Calculated properties

According to DFT-r2SCAN, TaVO5 (Pmc21) has a calculated minimum vertical band gap of 2.112 eV.
According to MACE-MPA-0 (machine-learned potential), MnCoSn$_{4}$ intermetallic (I422) (+2.25% (110) biaxial strain) has an E$_{strain}$ of 9.001 meV per atom and a direction-averaged in-plane stress σ$_{ip}$ (positive for tension) of 3.118 GPa.
According to DFT-PBEsol, iron lead tantalum oxide (FePb$_{2}$TaO$_{6}$) (Pmma) (remark: not the ground state) has a formation energy of -1.76 eV per atom.
At the GFN1-xTB (tight binding) level, Al$_{5}$PAs$_{4}$ (I-4) (-1.5% (001) biaxial strain) shows a volume per atom of 21.3 Å^3/atom.
According to DFT-PBEsol, lead cadmium tin telluride (PbCdSnTe$_{3}$) (Cm) has a volume per atom of 30.5 Å^3/atom.
According to DFT-PBEsol, Ga2Al4NAs5 (P3m1) has a density of 4.220 g/cc, an average nearest-neighbor distance of 2.316 Å, a cell length a of 3.894 Å, a c-axis length of 19.06 Å and an average nearest-neighbor distance at the 4-coordinate As site of 2.427 Å.
At the DFT-PBE level, Fe$_{4}$CoB$_{2}$Si (I4/mcm) shows a magnetic moment of 0.88 μ_B/atom. Experimentally, Fe4CoB2Si (alloy, tetragonal Cr5B3 type, I4/mcm) has a saturation moment per atom of 0.905 μB (5 K, SQUID magnetometry).
At the PET-OMat-S (machine-learned potential) level, Co$_{2}$AuIn$_{2}$ intermetallic (P3m1) shows a bulk modulus B$_{0}$ of 99 GPa.
At the DFT-PBEsol level, Zr$_{4}$AlSiC$_{2}$ (Pm) (under 20 GPa) shows a density of states N(E) averaged over approximately E$_{F}$ ± 0.2 eV of 0.277 states/eV per atom.
According to DFT-r2SCAN, CuAu-type LiBi (+2.4% uniaxial strain parallel to [100]) (remark: doubtful: the k-mesh, or the interpolation on it, may be too coarse) has a lowest optical phonon frequency at Γ (imaginary shown as negative) of 160.3 cm⁻¹.
At the PET-OMAD-S (machine-learned potential) level, magnesium zinc sulfide (MgZn$_{4}$S$_{5}$) (R3m) shows a volume per atom of 19.9 Å^3/atom.
According to DFT-PBE, TlO$_{4}$Cl (F-43m) (remark: doubtful) has a formation energy of -0.25 eV per atom. When TlO4Cl (orthorhombic, Pnma) is measured, the formation enthalpy is -138 kJ/mol (298 K).
According to PW91, magnesium cadmium zinc oxide (Mg$_{2}$CdZnO$_{4}$) (P4mm) (+1.6% uniaxial strain parallel to [110]) has an E$_{strain}$ of 1.405 meV per atom and a uniaxial stress (tension positive) of 2.583 GPa.
At the DFT-PBEsol level, CrVO4-type FePO$_{4}$ (remark: not the ground state; doubtful) shows a density of states N(E) averaged over approximately E$_{F}$ ± 0.4 eV of 0.269 states/eV per atom.
According to DFT-PBEsol, Ca3Pb3Nb4S16 (C2/m) has a directionally averaged hole effective mass (harmonic mean) of 1.095 m_e.
According to GFN1-xTB (tight binding), titanium nitride (TiN) (+1% (110) biaxial strain) has an E$_{strain}$ of 2.431 meV per atom and a direction-averaged in-plane stress σ$_{ip}$ (positive for tension) of 3.851 GPa.